Within revPBE, tetragonal Ag4La2MgTl [P4/mmm] is found to have a calculated bandgap of 0.00 eV. Within HSE06@PBE, monoclinic Al3Ga2NP4 [Cm] (biaxially strained by -1.5% in the (100) plane) is found to have a calculated bandgap of 1.77 eV. Within LDA, tetragonal As2GaIn2P [P-4m2] (remark: doubtful: the gap is so narrow that the bands may be crossed or inverted) is found to have a calculated bandgap of 0.02 eV. bcc gold was studied in PBE+D3(BJ)+SOC, where its calculated bandgap equals 0.00 eV. In experiments on Au (phase not stated), the band gap is 0 eV (a metal, no gap). beta-tin(II) fluoride [P2_12_12_1] (under uniaxial strain of +2% in the [100] direction, other dimensions fixed) was studied in HSE06@PBE, where its calculated bandgap equals 4.22 eV. orthorhombic ordered Si0.125Ge0.875 [Pmm2] (sheared by +0.75% between the [100] and [010] axes) was studied in GFN1-xTB (tight binding) (remark: doubtful: so small a gap may close between the k-points), where its calculated bandgap equals 0.08 eV. Within PBEsol, monoclinic CdIMnP [Cm] (+2% (001) biaxial strain, out-of-plane dimension fixed) is found to have a calculated bandgap of 0.00 eV. Within HSE06@PBE, AlSb (aluminum antimonide) is found to have a calculated bandgap of 1.75 eV. In the lab, it shows a band gap of 1.6 eV. Within PW91, trigonal Mn2Sb2Sc [P-3m1] (biaxially strained by +2.4% in the (0001) plane) is found to have a calculated bandgap of 0.00 eV. Within PBE, orthorhombic ordered HfS1.5Te0.5 [Ima2] (remark: doubtful: the gap is so narrow that the bands may be crossed or inverted) is found to have a calculated bandgap of 0.04 eV. Within GW (G₀W₀@PBE), tetragonal ClHgI [P-4m2] (sheared by +4.5% between the [100] and [001] axes) is found to have a calculated bandgap of 1.49 eV. tetragonal HfO2 (hafnium dioxide) [P4_2/nmc] was studied in GW (G₀W₀@LDA), where its calculated bandgap equals 6.45 eV. In experiments on HfO2 (phase not stated), the band gap is 5.6 eV. MgZnO2 [P3m1] (-1.5% uniaxial strain along [0001]) was studied in HSE06@PBE, where its calculated bandgap equals 3.62 eV. When Mg0.5Zn0.5O (alloy) is measured, the band gap is 4.5 eV (film). monoclinic GaN5Sc2Y2 [C2/m] (in the unit cell of Y2Sc2InN5) was studied in PBEsol, where its calculated bandgap equals 0.51 eV. Within LAK, rhombohedral LiSbTe2 [R-3m] is found to have a calculated bandgap of 0.95 eV. hexagonal AlInO3 [P6_3/mmc] (biaxially strained by -0.5% in the (0001) plane) was studied in PBE+D3(BJ), where its calculated bandgap equals 2.44 eV. Within HSE06, tetragonal strontium stannate [I4/mcm] is found to have a calculated bandgap of 3.12 eV. As measured, SrSnO3 (Pnma) has a band gap of 4.0 eV (approximate value). Within optB86b-vdW, lonsdaleite silicon (biaxially strained by +3% in the (0001) plane) is found to have a calculated bandgap of 0.41 eV. Experimentally, unstrained Si (4-layer polytype, P63/mmc) has a band gap of 1.2 eV (optical transmission). Within HSE06@PBE, rhombohedral ordered AlP0.5As0.5 [R3m] (sheared by +2.4% between the [0001] and [1-100] axes) is found to have a calculated bandgap of 1.97 eV. Within LDA, rutile stannic oxide [P4_2/mnm] (under uniaxial strain of -1% in the [001] direction) is found to have a calculated bandgap of 0.66 eV. As measured, unstrained SnO2 (rutile, P42/mnm) has a band gap of 3.6 eV (direct, low temperature). brookite (titania) was studied in PBE, where its calculated bandgap equals 2.34 eV. In experiments on it, the band gap is 3.2 eV (brookite, approximate). YSc4InN6 [C2/m] was studied in LAK, where its calculated bandgap equals 1.39 eV. Within HSE06, monoclinic AlAs2B [C2/m] is found to have a calculated bandgap of 0.00 eV. Within r²SCAN+rVV10, hexagonal ordered W0.5Mo0.5SeTe [P-6m2] is found to have a calculated bandgap of 0.83 eV. Within PBE+D3(BJ), RbH [Fm-3m] (on the lattice of KH) is found to have a calculated bandgap of 2.70 eV. Within PBE+D3, wittichenite (BiCu3S3) is found to have a calculated bandgap of 0.63 eV. In the lab, BiCu3S3 (P212121) shows an optical gap of 1.4 eV (direct forbidden Tauc fit, optical absorption). rhombohedral Bi2Ga2Te3 [R-3m] was studied in LDA, where its calculated bandgap equals 0.00 eV. Within PBE, tetragonal ordered BaZr0.5Ti0.5O3 [P4/mmm] is found to have a calculated bandgap of 2.27 eV. As measured, BaZr0.5Ti0.5O3 (alloy, Pm-3m) has a band gap of 3.3 eV (diffuse reflectance). trigonal Co8NbTa2Ti [P3m1] was studied in PBE, where its calculated bandgap equals 0.00 eV. hexagonal Br2IK3 [P-6m2] was studied in HSE06@PBE, where its calculated bandgap equals 4.47 eV. Within HSE06, a nanosheet of InSe (indium monoselenide) (uniaxial Δa/a0 = +1%, with a the shortest lattice vector) is found to have a calculated bandgap of 2.40 eV. monoclinic AlInSe2Te [Cm] (under uniaxial strain of +1.5% in the [100] direction) was studied in LDA, where its calculated bandgap equals 0.00 eV.